{"compound": "orthorhombic PtPdSi₂", "space_group": "No. 26", "method": "PET-OMAD-S (machine-learned potential)", "formation enthalpy [eV/atom]": -0.7}
{"compound": "CuPt-ordered GaAlAs₂", "space_group": "No. 160", "method": "DFT (PBE)", "unit-cell parameter a [Å]": 4.069, "cell length c [Å]": 19.91, "crystallographic density Dx [g cm⁻³]": 4.303, "average nearest-neighbor distance [Å]": 2.487, "mean interatomic distance between gallium and its 4 nearest neighbouring atoms [Å]": 2.497}
{"compound": "orthorhombic LiSbSe₂", "space_group": "No. 59", "method": "DFT (PBE)", "conduction-band effective mass [m_0]": 0.05}
{"compound": "orthorhombic MnCo₃", "space_group": "No. 25", "method": "DFT (PBE)", "remark": "doubtful", "net magnetization [μB/atom]": 0.4, "measured": "Co0.75Mn0.25 (alloy, Fm-3m): saturation moment per atom = 0.5 μB (magnetisation)"}
{"compound": "hexagonal chromium mononitride", "space_group": "No. 194", "method": "DFT (LDA)", "DOS within ~0.4 eV of EF [states/eV per atom]": 0.596}
{"compound": "monoclinic Cd₂MgZnSeTe₃", "space_group": "No. 6", "system": "SL with (m, n) = (1, 1)", "method": "DFT (PBEsol)", "hole conductivity effective mass (directional harmonic mean) [m_0]": 0.201}
{"compound": "WSeTe", "system": "atomically thin sheet", "method": "hybrid DFT (HSE06)", "calculated energy band gap [eV]": 1.9}
{"compound": "TaWSi2C4", "space_group": "P2221", "system": "2 + 2 superlattice", "method": "PET-OMAD-S (machine-learned potential)", "mean atomic volume [Å³/atom]": 12}
{"compound": "GaInO₃ II", "method": "SevenNet-l3i5+D3(BJ) (machine-learned potential)", "mean atomic volume [Å³/atom]": 12, "measured": "volume = 11.42 Å³/atom (diffraction)"}
{"compound": "trigonal Mg₂Cu₄SnSi", "space_group": "No. 164", "system": "SL with (m, n) = (2, 2)", "method": "SCAN", "DOS within ~0.4 eV of EF [states/eV per atom]": 0.207}
{"compound": "InGaSe₂", "system": "atomically thin sheet, bilayer, 180° twist, Se on top of Ga", "method": "PET-OMAD-S+D3(BJ) (machine-learned potential)", "bilayer binding energy [J/m²]": 0.478}
{"compound": "monoclinic Hf₃ZrSi₂N₂", "space_group": "No. 6", "method": "LAK", "DOS within ~0.4 eV of EF [states/eV per atom]": 0.351}